DFT results

| Formula | Symmetry | System | Theory | Theoretical VBM–CBM gap [eV] | measured |
|---|---|---|---|---|---|
| trigonal ZrSiC2 | P3m1 | - | rev-vdW-DF2 | 1.07 | - |
| CsCl-type LiPd | Pm-3m | - | r2SCAN meta-GGA | 0.00 | - |
| monoclinic InGaS3(010) surface | Cc | t_film = 13.3 Å | HSE06@PBE | 2.58 | bulk InGaS3 (P61): band gap 2.73 eV (imaging spectroscopic ellipsometry) |
| wurtzite GaP | P63mc | - | revPBE | 1.46 | GaP (P63mc): band gap 2.19 eV (nanostructure, film, 10 K, photoluminescence excitation) |
| orthorhombic Si6C5Ge | Pmm2 | - | GGA-PBEsol | 0.00 | - |
| Cd | I4/mmm | (001) surface, 13.1 Å film | DFT-LDA | 0.00 | bulk Cd (P63/mmc): band gap 0 eV (a metal, no gap) |
| Ta3NbO10 | Amm2 | - | HSE06 hybrid DFT | 4.05 | - |
| body-centered cubic Mo(111) surface | - | t_film = 6.3 Å | GGA-PBEsol | 0.00 | bulk Mo (Im-3m): band gap 0 eV (a metal, no gap) |
| monoclinic Cs6InAs3(010) surface | P21/m | t_film = 6.5 Å | HSE06@PBE | 0.72 | - |
| hexagonal ZrTi2 | P-6m2 | - | DFT-LDA | 0.00 | - |
| 1T-SnSe2 | - | 2D sheet, 2-layer stack | PBE+D3 | 0.65 | bulk SnSe2 (P-3m1): band gap 1.02 eV |
| monoclinic BaSbCl | Cc | - | HSE06 hybrid DFT | 0.88 | - |
| monoclinic HfTiO4(100) surface | C2/m | t_film = 15.2 Å | WC | 2.17 | HfTiO4 (orthorhombic, Pbcn): optical gap 3.42 eV (film, annealed, indirect allowed transition, XPS Hf:Ti 0.38:0.62, optical absorption) |
| cubic SrF2(111) surface | - | t_film = 16.6 Å | HSE06@PBE | 8.50 | - |
| cubic CsO4Cl | F-43m | (001) surface, 8.1 Å film | r2SCAN meta-GGA | 6.42 | - |
| Zr2CS MAX phase(11-20) surface | - | t_film = 8.6 Å | GGA-PBE | 0.00 | bulk Zr2CS (211 MAX phase, hexagonal, P63/mmc): band gap 0 eV (metallic, no gap) |